DFT results

When tetragonal NiHgSn4 (No. 123) (at 6 GPa) is calculated with DFT-LDA, the near-Fermi-level density of states (DOS, window half-width ≈ 0.2 eV) is 0.543 states/eV per atom. We ran GGA-PBE on trigonal GeTiO4 (No. 164) (at 2 GPa) and found that its lattice parameter along the a axis is 5.743 Å, its unit cell dimension c is 9.589 Å, its mass density is 2.237 g cm⁻³, its average nearest-neighbor distance is 1.768 Å and its mean distance between the titanium site and the 4 closest atoms is 1.797 Å. We ran r2SCAN meta-GGA on Ti4NbN5 (R-3m) (+1.5% uniaxial strain along [11-20]) and found that its calculated E_g is 0.00 eV. We ran GGA-PBEsol on monoclinic Fe3NiAs4 (No. 6) and found that its average distance from the As site to the atoms in its nearest-neighbour shell is 2.452 Å. We ran PBE+D3(BJ) on trigonal ordered HfS1.75Se0.25 (No. 156) (-2.25% biaxial strain in the (0001) plane, other dimensions held) and found that its calculated E_g is 0.48 eV. We ran GGA-PBEsol on orthorhombic Ni4B3 (No. 62) (-1.6% biaxial strain in the (010) plane) and found that its lattice parameter along the a axis is 11.62 Å, its length of lattice vector b is 3.036 Å, its unit cell dimension c is 6.388 Å, its mass density is 7.873 g cm⁻³, its average nearest-neighbor distance is 1.974 Å and its shortest B nearest-neighbour distance is 1.798 Å. In the lab, Ni4B3 (Pnma) shows a = 11.954, b = 2.982, c = 6.568 Å (diffraction, on the paper's own axes). In the lab, unstrained Ni4B3 (o-Ni4B3, orthorhombic, Pnma) shows a density of 7.55 g/cm³. When monoclinic ordered SnS0.25Se0.75 (No. 6) (+1% uniaxial strain along [001]) is calculated with rev-vdW-DF2, the ΔE vs. the undeformed cell is 0.376 meV per atom and the applied uniaxial stress (σ > 0 for tension) is 0.467 GPa. We ran GGA-PBE on PtFeCo3Ni3 (P4mm) (-1.5% biaxial strain in the (001) plane, other dimensions held) and found that its average nearest-neighbor distance is 2.487 Å, its shortest Ni nearest-neighbour distance is 2.477 Å and its first-shell Ni bond distance (max.) is 2.595 Å. We ran r²SCAN+D3(BJ) on monoclinic ordered Hf0.5Zr0.5TaTe4 (No. 10) (-1.2% uniaxial strain along [010]) and found that its lattice parameter along the a axis is 6.647 Å, its length of lattice vector b is 3.787 Å, its unit cell dimension c is 13.61 Å, its mass density is 8.010 g cm⁻³, its average nearest-neighbor distance is 2.832 Å and its shortest Hf nearest-neighbour distance is 2.850 Å. We ran LDA (VWN) on hexagonal ZrReS4 (No. 187) and found that its near-Fermi-level density of states (DOS, window half-width ≈ 0.2 eV) is 0.601 states/eV per atom and its highest spin magnetic moment among all atomic sites is 0.000 μ_B. When orthorhombic LiFeZr2O6 (No. 25) (at 8 GPa) is calculated with LAK, the magnetic moment is 0.50 Bohr magnetons per atom. We ran rVV10 on rhombohedral Sn2SiC (No. 160) (at 6 GPa) and found that its near-Fermi-level density of states (DOS, window half-width ≈ 0.2 eV) is 0.389 states/eV per atom and its average v_F is 7.273 10⁵ m/s. When a two-dimensional (2D) nanosheet of ordered W0.5Mo0.5Se2 is calculated with HSE06@PBE, the electron affinity χ is 3.28 eV. When monoclinic CoNi3Si8 (No. 12) is calculated with GFN1-xTB (tight binding), the volume is 14.5 Å³/atom. When monoclinic YAl2InN4 (No. 10) (on the lattice of YSc2InN4) is calculated with HSE06 hybrid DFT, the calculated E_g is 1.59 eV. We ran GGA-PBE on orthorhombic PtNiCu2Al4 (No. 25) and found that its volume is 13.4 Å³/atom. When monoclinic NbPt2Se6 (No. 12) is calculated with r²SCAN+rVV10, the near-Fermi-level density of states (DOS, window half-width ≈ 0.2 eV) is 0.570 states/eV per atom. We ran GGA-PBE on tetragonal ordered Sn1.5Ge0.5C (No. 119) (+2% uniaxial strain along [110], other dimensions held) and found that its ΔE vs. the undeformed cell is 3.180 meV per atom and its applied uniaxial stress (σ > 0 for tension) is 2.486 GPa. When α-cristobalite-like CO2 (P41212) (-3.6% biaxial strain in the (001) plane, other dimensions held) is calculated with HSE06@PBE, the calculated E_g is 9.08 eV. We ran r2SCAN meta-GGA on rhombohedral CrAuO2 (No. 166) (at 10 GPa) and found that its second-order elastic constant C44 is 24.14 GPa, its highest spin magnetic moment among all atomic sites is 2.408 μ_B, its ν_H is 0.379, its longitudinal sound velocity v_l (polycrystalline) is 5.498 km/s, its polycrystalline transverse sound velocity is 2.424 km/s and its Debye temperature derived from elastic moduli is 361.8 K. When TaWRu2 (Pmmm) is calculated with DFT-LDA, the volume is 14.8 Å³/atom. When hexagonal AlB2 (No. 191) (+1.5% biaxial strain in the (10-10) plane) is calculated with PET-OMAD-S (machine-learned potential) (remark: without LO-TO splitting), the highest phonon wavenumber at q = 0 (without LO–TO splitting) is 944 cm⁻¹. Experiment gives unstrained AlB2 (hexagonal AlB2-type, P6/mmm) a highest zone-centre phonon of 980 cm⁻¹ (Raman scattering). We ran DFT-LDA on rhombohedral ordered Mg0.5Zn0.5SiO3 (No. 146) and found that its Debye temperature derived from elastic moduli is 787.1 K. When Mg2SnGeN4 (Pc) (-1% uniaxial strain along [001]) is calculated with GGA-PBEsol, the calculated E_g is 1.80 eV.